* SnPbCd2Br4I4 (space group P-1, no. 2), (100) plane strained biaxially by +2.25%, remaining dimensions unchanged: HSE calculated smallest direct gap 3.230 eV, hole mass (harmonic mean over directions) 1.182 m_e
* Mg3Zn3S4Se2 (space group P3m1, no. 156): r²SCAN calculated smallest direct gap 2.583 eV
* TiNi5 (space group Cmmm, no. 65): PET-OMat-S (machine-learned potential) energy of formation -0.30 eV per atom
* chalcopyrite silver aluminium selenide, +1% strain applied along the [001] axis: HSE calculated smallest direct gap 2.318 eV, median energy of the optical transitions 6.593 eV, energy relative to the unstrained cell 0.225 meV/atom, uniaxial stress, positive in tension 0.314 GPa [experimental value: unstrained AgAlSe2 (chalcopyrite, I-42d): band gap = 2.55 eV]
* MgCdSeTe (space group R3m), -1% biaxial strain in the (10-10) plane: HSE lattice constant c 21.54 Å, density 4.674 g/cm³, mean distance to the nearest neighbour 2.676 Å, shortest distance from Cd to its first shell of neighbours 2.655 Å, longest distance from Cd to its first shell of neighbours 2.780 Å, strain normal to the (10-10) plane 0.955 %
* InAl3AsSb3 (space group Pmm2, no. 25): SOGGA11 bulk modulus 56 GPa
* Sr2GaP2O8F2 (space group P21/c, no. 14): GGA-PBEsol lowest optical phonon at the zone centre (negative if imaginary) 58.29 cm⁻¹
* SbCl5 (space group P21/c), at 4 GPa: rVV10 lowest optical phonon at the zone centre (negative if imaginary) 38.84 cm⁻¹
* Hf2ZrTiN4 (space group C2/m), +1.5% biaxial strain in the (100) plane: PET-MAD-S 1.6 (machine-learned potential) energy relative to the unstrained cell 5.689 meV/atom, mean in-plane stress, positive in tension 5.361 GPa
* FeCo2Ni (space group I4/mmm, no. 139): PET-OMat-S (machine-learned potential) shear modulus (Hill average) 83.34 GPa, Young's modulus (Hill average) 215.0 GPa, elastic constant C11 232.6 GPa, elastic constant C12 149.7 GPa, elastic constant C13 135.8 GPa, elastic constant C33 229.1 GPa
* InAl3As3P (space group Amm2, no. 38): PBEsol+D3 (remark: doubtful: it includes the strain energy of another functional's geometry) energy of formation -0.39 eV per atom
* C8H8O2Se2 (space group P-1, no. 2): rVV10 mean electron mass 1.61 electron masses
* TiMoAs2 (space group Pmc21, no. 26), -1% strain applied along the [001] axis: r²SCAN volume 16.7 Å³ per atom
* TaSe2 (space group R-3m), +2.4% uniaxial strain along [1-100]: r2SCAN+D3(BJ) volume 22.8 Å³ per atom [experimental value: unstrained TaSe2 (P63/mmc): volume = 21.67 Å³/atom (diffraction)]
* ScNb4Fe5 (space group P4/mmm, no. 123): r²SCAN net moment 0.37 μB per atom
* Mg6TiO8 (space group Fm-3m), +2% uniaxial strain along [001]: LAK calculated smallest direct gap 4.435 eV
* high-pressure clinoenstatite (magnesium metasilicate) (space group C2/c, no. 15), ε_biax = -1% in the (100) plane: mBEEF median energy of the optical transitions 14.06 eV
* C6F8O4 (space group P-1): r2SCAN+D3(BJ) volume 11.9 Å³ per atom
* Ge7S2SeTe4 (space group R3m), +1.6% biaxial strain in the (0001) plane: GGA-PBEsol volume 23.9 Å³ per atom
* Ti2P (space group Pnma, no. 62): GGA-PBEsol density of states within about 0.4 eV of the Fermi level 0.795 states/eV per atom
* Rh3VAs4 (space group Pm, no. 6): GGA-PBEsol spin polarisation near the Fermi level -13.40 %, shear modulus (Hill average) 66.98 GPa, Young's modulus (Hill average) 178.0 GPa, largest spin moment on one atom 0.334 μB, Poisson's ratio (Hill average) 0.328, longitudinal speed of sound in a polycrystal 5.388 km/s
* W2As2Se (space group R-3m, no. 166): DFT-LDA (remark: doubtful: it includes the strain energy of another functional's geometry) energy of formation 0.24 eV per atom
* AuP3O8 (space group C2/m): DFT-LDA hole mass (harmonic mean over directions) 3.951 m_e
* TaNiGe (space group Imm2, no. 44): DFT-LDA calculated band gap 0.00 eV
* cadmium silicon phosphide chalcopyrite, ε_biax = -1.5% in the (001) plane: MACE-MPA-0 (machine-learned potential) energy relative to the unstrained cell 3.086 meV/atom, mean in-plane stress, positive in tension -1.514 GPa
* C24H14N2O2Te2 (space group P21/c, no. 14): mBEEF (remark: doubtful) mean electron mass 5.18 electron masses
* CoNiGeSi (space group Pm, no. 6), ε_biax = +0.5% in the (001) plane: r²SCAN density of states within about 0.2 eV of the Fermi level 0.312 states/eV per atom, energy relative to the unstrained cell 0.574 meV/atom, mean in-plane stress, positive in tension 1.572 GPa
* Mg3Y3RhCuZn (space group P-62m, no. 189): r²SCAN density 4.901 g/cm³, mean distance to the nearest neighbour 2.821 Å, lattice constant a 7.445 Å, lattice constant c 8.067 Å
* BeZn4Se4Te (space group R3m, no. 160): GGA-PBEsol mean electron mass 0.11 electron masses
* ordered Nb3In0.25Al0.75 (space group Pmmm, no. 47), +1.5% [010] uniaxial strain, lateral dimensions fixed: SevenNet-l3i5 (machine-learned potential) energy relative to the unstrained cell 2.851 meV/atom, uniaxial stress, positive in tension 3.325 GPa
* TiCoNiAl (space group P42/mmc): PBEsol+SOC density of states within about 0.4 eV of the Fermi level 0.812 states/eV per atom, energy relative to the F-43m order 83.45 meV/atom
* iron digermanide (space group I4/mcm, no. 140), +0.75% strain applied along the [001] axis: GGA-PBEsol volume 13.8 Å³ per atom